Simulation summary

* Hf4 S9 Te1 Zr1 (P3m1): LDA computed bandgap energy 0.00 eV
* CaSn2Sb (P4/mmm), -4.5% biaxial strain in the (001) plane: r²SCAN ε⊥ (normal to the (001) plane) 7.648 %
* Cu2 S1 Te1 (P-4m2): PBEsol C13 75.78 GPa, C33 103.1 GPa, C44 21.53 GPa, polarization-averaged intraband plasma energy 4.826 eV, intraband plasma frequency ωp (E ∥ ab) 5.323 eV, unscreened plasma frequency along c 3.631 eV
* In1 Na1 S2 (R3m): r²SCAN ρ_calc 3.933 g cm⁻³, mean nearest-neighbour distance 2.708 Å, unit-cell parameter a 3.796 Å, lattice constant c 20.49 Å, avg. NN distance at the In site (6 neighbors) 2.643 Å
* Al2 B1 In1 P4 (R3m), at 16 GPa: sX-LDA computed bandgap energy 0.00 eV
* Ba3 Ca1 (I4/mmm), using the Ba3Sr cell parameters: HSE06 average DOS within approximately ±0.2 eV of the Fermi level 1.322 states/eV per atom, mean Fermi speed 2.310 10⁵ m/s
* Hf1 Si1 Zr1 (P63/mmc): r²SCAN average DOS within approximately ±0.2 eV of the Fermi level 0.308 states/eV per atom, polarization-averaged intraband plasma energy 2.473 eV, intraband plasma frequency ωp (E ∥ ab) 1.826 eV, unscreened plasma frequency along c 3.417 eV, bulk resistivity × MFP, directional mean 35.58 10⁻¹⁶ Ω m², in-plane ρ0 × λ (⊥ c) 57.24 10⁻¹⁶ Ω m²
* Al1 Ga2 P2 Sb1 (I-4m2): r²SCAN unit-cell parameter a 4.025 Å, lattice constant c 16.98 Å, ρ_calc 4.226 g cm⁻³, mean nearest-neighbour distance 2.431 Å, minimum first-shell coordination distance d_min of Sb 2.587 Å, longest Sb–neighbour distance in the first coordination sphere 2.587 Å
* LiO (P-62m), +3% uniaxial strain along [1-100]: HSE06 computed bandgap energy 4.12 eV [measured: unstrained LiO (P63/mmc): optical gap = 3.0 eV (powder, 295 K, UV/Vis diffuse reflectance)]
* Cl6 Cs2 S1 (Fm-3m): WC lowest zone-centre optic mode frequency (negative when imaginary) 49.09 1/cm
* B1 O4 Ta1 (F-43m): HSE06 (remark: doubtful) mh* (harmonic average over directions) 1.796 m0
* Ru2NiAl3 (Cmmm): r²SCAN volume per atom 12.8 Å³ per atom